Simulation summary

| Compound | Space group | experiment | Method | Average volume per atom [Å3/atom] |
|---|---|---|---|---|
| TaPd9In2 | P4/mmm | - | r²SCAN | 15.7 |
| Ta5GaB2 | I4/mcm | - | r²SCAN | 14.3 |
| Cu3Sn | I4/mmm | Cu3Sn (Cmcm): volume = 14.27 Å³/atom (293 K, diffraction) | r²SCAN | 14.0 |
| TiNi7Sb2As2 | I4/mmm | - | r²SCAN | 15.3 |
| Sc8Hf | I4/mmm | - | r²SCAN | 24.7 |
| TbOAt | P4/nmm, no. 129 | - | r2SCAN+rVV10 | 24.9 |
| Zr2TiRu5B2 | P4/mbm | - | r²SCAN | 13.5 |
| Tl2CaThSe4 | P2/m | - | r2SCAN+rVV10 | 30.2 |